Computed values

With r²SCAN, we obtain for Ni3In7 [Im-3m] a volume of 19 A^3/atom. With a learned potential, Reuss's bound at 300 K, on a structure that the potential relaxed and DFT didn't, we obtain for Cs2AsF5 [No. 107] a MLFF Reuss bound on the bulk modulus at T = 300 K of 14.5 GPa. With r²SCAN, we obtain for BaRh2Sn2 [I4/mmm] (no spin) a formation energy of -0.7 eV atom⁻¹. With HSE06, we obtain for Li3NbO4 [No. 121] a volume of 11 A^3/atom. In experiments on Li3NbO4 (C2/m), the volume is 9.48 Å³/atom (300 K, diffraction). Calculations on Cr2S3 [No. 167] with HSE06 yield a formation energy of -1.0 eV atom⁻¹. Measurements on Cr2S3 (phase not stated) find a formation enthalpy of -110 kcal/mol (298 K). Calculations on CaTiSiO5 [C2/c] with r²SCAN yield a D_calc of 3.54 g/cm3, an energy relative to the most stable decomposition products of -28 meV per atom and a cohesive energy (E_coh) of 6.53 eV atom⁻¹. In experiments on CaTiSiO5 (C2/c), the density is 3.5 g/cm³ (titanite). With r²SCAN, we obtain for IrSbS [Pca21] a K0 of 153 GPa. With r²SCAN, we obtain for NiTcO3 [No. 148] (remark: the magnetic order is undecided) a net magnetization of 0.0 μB/atom. With r²SCAN+U, we obtain for LiMnPO5 [No. 155] a net magnetization of 0.0 μB/atom. With r²SCAN+rVV10, we obtain for AlB3O6 [P-1] a shear elastic modulus of 49 GPa and a Young's modulus E of 119 GPa. Calculations on CsPO3 [P21/c] with r²SCAN+rVV10 yield a volume of 18 A^3/atom. With GGA-PBE, we obtain for Mg2(PO4)(OH) [No. 2] a net magnetization of 0.0 μB/atom. Calculations on KMn3O6 [No. 14] with r²SCAN+U yield a shear elastic modulus of 34.6 GPa and a Young's modulus E of 87 GPa. Calculations on Cs12Fe2Mo3O18 [Cm] with r²SCAN+U yield a D_calc of 4.27 g/cm3 and an energy relative to the most stable decomposition products of 17 meV per atom. With r²SCAN+rVV10, we obtain for La2CuGa3 [No. 191] a shear elastic modulus of 41 GPa and a Young's modulus E of 104 GPa. With PBE force theorem, Monte Carlo, we obtain for Co4NiPt [No. 174] (transition: Curie) a Curie temperature TC from force-theorem exchange parameters of 1329 K.